Computed values

| crystal | space group | system | theory | remark | result | experiment |
|---|---|---|---|---|---|---|
| Al4CO4 | Cmc21, orthorhombic | Ta_Al center (site 3 of 3), 1 in 16 | AM05 | - | calculated maximum gap around the Fermi energy 2.779 eV; calculated energy gap between occupied and unoccupied states 0.493 eV | - |
| SnMgN2 | I-42d, tetragonal | (110) surface plane, 8.5 Å film | LDA | - | EA 4.69 eV | - |
| In2Pd4Ti3 | P-3m1, trigonal | - | MS-B86bl | doubtful: it includes the strain energy of another functional's geometry | enthalpy of formation -0.59 eV/atom | - |
| SnAuEr | P63mc, hexagonal | - | PBEsol | - | magnetic moment per atom 0.87 μB per atom | - |
| InFe7N2 | Fm-3m, cubic | Zn_In center, 1 in 4 | PBEsol | - | D(E) averaged from about 0.4 eV below to about 0.4 eV above E_F 1.117 states/eV per atom; spin polarisation near the Fermi level -26.36 %; max. atomic spin moment m_s 3.030 Bohr magnetons | - |
| SrSiO3 | Pm-3m, cubic | neutral F_i center, 40-atom cell, from the pure elements | r2SCAN+rVV10 | - | defect formation energy 3.46 eV | - |
| Cu2TlKCl4 | I222, orthorhombic | (010) surface plane, 7.4 Å film | HSE06 | doubtful: the cells may differ in a second way, such as a distortion that only some of them made, so their differences needn't come from the stated change | EA 2.99 eV | - |
| In5TaTi6 | Cmmm, orthorhombic | (010) surface plane, 13.1 Å film | r2SCAN | - | mean nearest-neighbour (NN) spacing 2.856 angstrom; film thickness measured between the outermost atomic centers 11.28 angstrom; min. internuclear distance 2.713 angstrom | - |
| Ru2RhCo3 | P3m1 | (11-20) surface, 3.9 Å film | r2SCAN | doubtful | work function Φ 4.41 eV | - |
| AuRb4Br3 | Cmmm, orthorhombic | neutral Br_i center, 32-atom cell, from the pure elements | r2SCAN+D3(BJ)-ATM | doubtful: it includes the strain energy of another functional's geometry | defect formation energy -1.71 eV | - |
| PdPtLa2 | R-3m, rhombohedral | (11-20) surface plane, 4.2 Å film | r2SCAN | - | γ_surf 0.97 J/m² | - |
| CuO2Br | R-3m, rhombohedral | (11-20) surface plane, 7.9 Å film | HSE06 | doubtful | work function Φ 6.34 eV | - |
| Pt2Hf2S3Se5 | Cm, monoclinic | atomically thin sheet, 1 layer | HSE06+D3 | - | calculated minimum direct band gap 1.602 eV | - |
| Ag2GeS2Se | Cmc21, orthorhombic | (100) surface plane, 5.9 Å film | r2SCAN | - | calculated band gap E_g 1.85 eV | - |
| SnSi6C2Ge5 | P1, triclinic | Sb_Ge center (site 1 of 5), 1 in 10 | rev-vdW-DF2 | doubtful: it includes the strain energy of another functional's geometry | substitutional energy 1.15 eV | - |
| VMoMnFeAl | R3m | (11-20) surface, 4.1 Å film | LDA | - | D(E) averaged from about 0.2 eV below to about 0.2 eV above E_F 1.221 states/eV per atom | - |
| ScPtNiGa | P-6m2 | (11-20) surface, 10.4 Å film | HSE06 | - | D(E) averaged from about 0.2 eV below to about 0.2 eV above E_F 0.449 states/eV per atom | - |
| SnSiGe2 | P-4m2 | Sb substituting for Sn (site 1 of 2), 25% Sb | LDA | - | calculated energy gap between occupied and unoccupied states 0.000 eV | - |
| SnMoTi | I4/mmm, tetragonal | (110) surface plane, 4.4 Å film | r2SCAN | - | D(E) averaged from about 0.2 eV below to about 0.2 eV above E_F 1.000 states/eV per atom | - |
| Cu3TiO4 | Cm, monoclinic | Ni_Cu center (3-fold site), 1 in 9 | HSE06 | doubtful: the average over energy may be far from the value at the Fermi level itself, and can even change the other way | D(E) averaged from about 0.4 eV below to about 0.4 eV above E_F 0.030 states/eV per atom; spin polarisation near the Fermi level -23.94 % | - |
| InSr3O | Pm-3m, cubic | Ga_In center, 1 in 8 | HSE06 | - | substitutional energy 0.42 eV | - |
| RuPtGa2 | P4/mmm | neutral Ga-on-Ru antisite, 32-atom cell | LDA | doubtful: the average over energy may be far from the value at the Fermi level itself, and can even change the other way | D(E) averaged from about 0.4 eV below to about 0.4 eV above E_F 0.349 states/eV per atom | - |
| Pb4S3Se | Pmmn, orthorhombic | (010) surface plane, 9.0 Å film | HSE06 | - | calculated minimum direct band gap 1.511 eV | - |
| AlIr3V2 | P4/mmm, tetragonal | Cd_Al center, 1 in 4 | BEEF-vdW | doubtful | substitutional energy 2.92 eV | - |
| AlAgNiTi3 | I4/mmm, tetragonal | - | EAM (force field) | - | v_t (polycrystal) 2.346 km s⁻¹; Debye characteristic temperature from elastic data 308.2 K | - |
| BiPbO2Cl | P21/m, monoclinic | - | HSE06 | - | calculated maximum gap around the Fermi energy 3.161 eV; calculated energy gap between occupied and unoccupied states 3.161 eV | BiPbO2Cl (alloy, I4/mmm): band gap = 2.4 eV (absorption edge in diffuse reflectance at ambient pressure) |
| Cu2AgPS4 | Pmn21, orthorhombic | Pd_Cu center, 25% Pd | HSE06 | doubtful | calculated maximum gap around the Fermi energy 1.159 eV | - |
| AlGa2N3 | Cmc21 | (100) surface, 14.2 Å film | r2SCAN | - | EA 3.38 eV | - |
| Mg2GaSbN4 | Pmn21 | Pb substituting for Ga, 1 in 4 | PBEsol+U | - | calculated maximum gap around the Fermi energy 0.894 eV; calculated energy gap between occupied and unoccupied states 0.000 eV | - |
| PtCuAl | P-3m1 | (11-20) surface, 6.4 Å film | vdW-DF2 | doubtful: it includes the strain energy of another functional's geometry | γ_surf 0.81 J/m² | - |
| Sc4IrPd3 | P4/mmm | Li substituting for Pd (14-fold site), 1 in 12 | r2SCAN+rVV10+SOC | doubtful: it includes the strain energy of another functional's geometry | substitutional energy 1.87 eV | - |
| Ga12Mg | Im-3, cubic | neutral Mg_Ga center, 26-atom cell, Mg-rich | HSE06 | doubtful: it includes the strain energy of another functional's geometry | defect formation energy -0.10 eV | - |